Calculations on YAlO3 (yttrium orthoaluminate) in #140 with r2SCAN+rVV10 yield a calculated bandgap of 4.19 eV.
Calculations on chalcopyrite copper indium diselenide (ε = +4.5% along [110], all other strain components zero) with PBE yield a calculated bandgap of 0.00 eV. Experiment gives unstrained CuInSe2 (chalcopyrite, I-42d) a band gap of 1.04 eV (single crystal, 300 K, spectroscopic ellipsometry).
Calculations on Ru3Mn2Si3 in #55 with PBE yield a max. atomic spin moment ms of 2.260 μ_B.
Calculations on AgKH2O2 in #6 with PBEsol yield a lattice constant a of 3.060 angstrom, a b lattice parameter of 4.101 angstrom, a cell length c of 6.417 angstrom, a ρ of 3.833 g/cm3, a nearest-neighbor distance averaged over all atoms of 1.462 angstrom and an angle between the a and c axes of the conventional cell of 103.2 °.